DFT results

According to GGA-PBE, the (001) face of PtSiSr (P213, No. 198) (13.1 Å thick) has a work function of 3.35 eV.

At the GGA-PBEsol level, the (111) face of α-Sn (Fd-3m, No. 227) (H-passivated thin film, t = 18.8 Å) shows a work function of 4.48 eV.

At the GGA-PBEsol level, the (100) face of alpha-SiZr (Pnma, No. 62) (3.5 Å thick) shows a work function of 3.11 eV.

According to LDA, the (001) face of NTi (6.3 Å thick) has a work function of 3.35 eV. Measurements on NTi (Fm-3m) find a work function of 3.74 eV.

According to GGA-PBE, a slab model of the (010) surface of CaSb2 (thickness ≈ 9 Å, Eu substituted for the outermost Ca) has a work function of 3.61 eV.

At the vdW-DF2 level, a neutral Se_Sb center in a sheet of BiGeSbSe4 (calculated in a cell of 28 atoms) (remark: doubtful) shows a work function of 5.56 eV.

According to LDA, the (11-20) surface of NbW2CN2 (P-6m2) (7.2 Å film) has a work function of 4.79 eV.

At the LDA level, the (001) face of Cu (16.3 Å thick) shows a work function of 4.92 eV. In experiments on the (001) surface of Cu (Fm-3m), the work function is 4.59 eV (fcc, single crystal, (001) face).

At the GGA-PBE level, the (100) face of Ni2Si2Y (I4/mmm, No. 139) (7.9 Å thick) shows a work function of 4.35 eV.

According to GGA-PBE, a slab model of the (111) surface of Ti (thickness ≈ 14 Å, Ta substituted for the outermost Ti) has a work function of 4.95 eV.

At the rSCAN level, the (0001) face of hcp Ag (P63/mmc, No. 194) (14.5 Å thick) shows a work function of 4.50 eV. Experimentally, Ag (phase not stated) has a work function of 4.64 eV (one particular crystal face).

At the GGA-PBEsol level, the (111) face of fluorite-type CoSi2 (Fm-3m, No. 225) (12.4 Å thick) shows a work function of 4.98 eV. Measurements on CoSi2 (Fm-3m) find a work function of 4.4 eV (approximate mid-value of reported values).

At the PW91 level, the (110) face of AuCuTi2 (P4mm, No. 99) (9.0 Å thick) shows a work function of 4.41 eV.

According to GGA-PBEsol, the (0001) face of CoNi2 (P-3m1, No. 164) (12.0 Å thick) has a work function of 5.02 eV.

At the GGA-PBEsol level, the (110) face of B2CoFe2Ni (Fmm2, No. 42) (5.4 Å thick) shows a work function of 4.27 eV.

At the GGA-PBE level, the (100) surface of D023 TiAl3 (I4/mmm) (9.7 Å film) shows a work function of 4.35 eV.

At the GGA-PBE level, the (001) face of Al2GaTi3 (P2/m, No. 10) (6.9 Å thick) shows a work function of 4.33 eV.

According to GGA-PBEsol, the (11-20) surface of MoRh (P-6m2) (6.9 Å film) has a work function of 4.32 eV.

At the LDA level, the (110) face of beta-AlNi (6.1 Å thick) shows a work function of 4.83 eV. When it is measured, the work function is 4.81 eV (CsCl structure (B2), (110) face, photoemission low-energy cutoff).

At the PBE+rVV10L level, the (010) face of PdSi2Ti (Pmn21, No. 31) (17.2 Å thick) shows a work function of 4.69 eV.

At the WC level, the (010) surface of TiPtSi2 (P21/m) (7.4 Å film) shows a work function of 4.46 eV.

According to GGA-PBE, the (101) surface of L10 NiCu (P4/mmm) (6.0 Å film) has a work function of 5.03 eV.

According to GGA-PBE, the (010) face of CoNiSi2 (Pmc21, No. 26) (17.2 Å thick) has a work function of 3.89 eV.

According to GGA-PBEsol, a nanosheet of S4SeSn2Te3Zr2 (remark: doubtful) has a work function of 5.44 eV.